Computed values

Ta₅VPt₂ (P4̄m2), AFM, alternating (110) planes
functional: r2SCAN
remark: doubtful: it includes the strain energy of another functional's geometry
total energy referenced to the ferromagnetically initialised calculation: 51.65 meV per V atom

CsK₂TlCl₄ (P2/m), +1.5% (010) biaxial strain, out-of-plane dimension fixed
functional: PBEsol
harmonic mean of the directional hole effective masses: 1.865 m_0
optical transition energy (median): 8.573 eV
strain-induced change in total energy: 1.580 meV/atom
average in-plane normal stress (+ tensile, − compressive): 0.587 GPa

Rb₂SiH₆ (Fm3̄m), using the Cs₂SiH₆ cell parameters
functional: DD-r²SCANH
calculated min. direct gap: 4.821 eV

1T-silicon ditelluride (P3̄m1), [11̄00] axis strained uniaxially by +2.4%
functional: r²SCAN+D4
V/N: 28.3 Å^3/atom

PuGe (Pnma)
functional: PBEsol
V/N: 22.1 Å^3/atom

bismuth oxyselenide (Bi₂O₂Se) (I4/mmm), [100] axis strained uniaxially by -2.4%
functional: HSE06
conduction-band effective mass: 0.19 m_0
observed: unstrained Bi2O2Se (body-centred tetragonal, I4/mmm): electron mass 0.14 m_e (single crystal, in the basal plane, 10 K, ARPES)

Li2BaSnO4 (I-42m)
functional: MACE-MPA-0 (machine-learned potential)
bulk modulus B0: 67 GPa

InScN₂ (P3̄m1)
functional: HSE06
calculated min. direct gap: 2.094 eV

Sn₃Pb₅O₈ (I4mm)
functional: rSCAN
harmonic mean of the directional hole effective masses: 1.753 m_0
optical transition energy (median): 4.940 eV

Sr2CuWO6 (I4/m)
functional: r2SCAN
V/N: 12.5 Å^3/atom
observed: volume 12.40 Å³/atom (diffraction)

D019 Ti₃In (P6₃/mmc), [11̄00] axis strained uniaxially by +0.5%
functional: r2SCAN
density of electronic states g(E) within roughly 0.2 eV on either side of the Fermi level: 0.866 states/eV per atom
strain-induced change in total energy: 0.092 meV/atom
uniaxial normal stress (compression negative): 0.620 GPa

Co₂PdGeSi₂ (P4/mmm)
functional: PBEsol
theoretical density: 8.075 g cm⁻³
mean nearest-neighbor separation: 2.435 Å
length of lattice vector a: 2.783 Å
unit-cell parameter c: 9.373 Å
Pd-site bond length averaged over the 8 nearest neighbours: 2.638 Å

C₅H₇N₁₁O₆ (P1̄), under 1 GPa pressure
functional: TM
remark: doubtful
conduction-band effective mass: 4.69 m_0

MnAl₂Sn (P6₃/mmc)
functional: PBEsol
theoretical density: 5.862 g cm⁻³
mean nearest-neighbor separation: 2.511 Å
length of lattice vector a: 4.339 Å
unit-cell parameter c: 7.907 Å
Sn-site bond length averaged over the 3 nearest neighbours: 2.505 Å

Hg₂GeTe₄ (I4̄), (100) biaxial strain, ε = -1%
functional: PBEsol
V/N: 31.6 Å^3/atom

Cs₂InSb (P2₁/m), [010] axis strained uniaxially by -0.5%
functional: r2SCAN
harmonic mean of the directional hole effective masses: 1.243 m_0
strain-induced change in total energy: 0.105 meV/atom
uniaxial normal stress (compression negative): -0.136 GPa

CuAlTe2 (Pmn21)
functional: r2SCAN
enthalpy of formation: -0.37 eV atom⁻¹

AgGaSe₂O₈ (C2/m), [001] axis strained uniaxially by +2.4%
functional: PBEsol
V/N: 13.7 Å^3/atom

sulfur (S) (C2/c), +1.5% (100) biaxial strain, out-of-plane dimension fixed
functional: HSE06+D3
calculated VBM–CBM gap: 3.27 eV
observed: unstrained S (native sulfur, Fddd): band gap 2.6 eV (approximate)

Fe2Co2Ni3 (Cmmm)
functional: PBEsol+DMFT
largest local d moment surviving at long times in the paramagnet: 2.267 μB
instantaneous d-shell moment (maximum over sites): 2.606 μB

magnesium tetraboride (MgB₄) (Pnma)
functional: r²SCANh
calculated VBM–CBM gap: 0.81 eV

Ti₆IrPd (Pm3̄)
functional: LDA
density of electronic states g(E) within roughly 0.2 eV on either side of the Fermi level: 1.445 states/eV per atom

HfCoGe (Pnma), [010] axis strained uniaxially by +1%
functional: r2SCAN
V/N: 14.9 Å^3/atom

MgHf₂Pt₄Zn (R3̄m)
functional: r2SCAN
density of electronic states g(E) within roughly 0.2 eV on either side of the Fermi level: 0.459 states/eV per atom

MnRh₃Ga₂ (P3̄m1), moments aligned ↑↑↓↓
functional: rev-vdW-DF2
magnetic moment: 0.00 Bohr magnetons per atom

Al₃N₂As (Cmc2₁), (001) biaxial strain, ε = +0.75%
functional: DD-r²SCANH
calculated VBM–CBM gap: 3.06 eV

Bi₃Te₂S₂ (C2/m)
functional: OFR2
calculated VBM–CBM gap: 0.00 eV

Li₂ZnBr₂I₂ (P1), [010] axis strained uniaxially by -1%
functional: HSE06+BSE
EB of the lowest-lying direct exciton: 0.651 eV
excitation energy of the lowest-lying bright excitonic state: 3.892 eV
index of refraction n at a wavelength of 589 nm accounting for electron-hole attraction: 2.053

Ti₆O (P3̄1c), (0001) biaxial strain, ε = +1%
functional: PBEsol
V/N: 15.0 Å^3/atom
observed: unstrained Ti6O (P-31c): volume 15.49 Å³/atom (diffraction)

CsBaP (P4/nmm)
functional: PBEsol
elastic stiffness c13: 12.26 GPa
elastic stiffness c33: 32.02 GPa
elastic stiffness c44: 1.85 GPa
isotropic Poisson ratio (VRH): 0.354

Mg₄HgTe₅ (R3̄m), under 4 GPa pressure
functional: LDA
density of electronic states g(E) within roughly 0.2 eV on either side of the Fermi level: 0.199 states/eV per atom

Ta₈Ru₃Cu₅ (P4mm)
functional: HSE06
enthalpy of formation: -0.13 eV atom⁻¹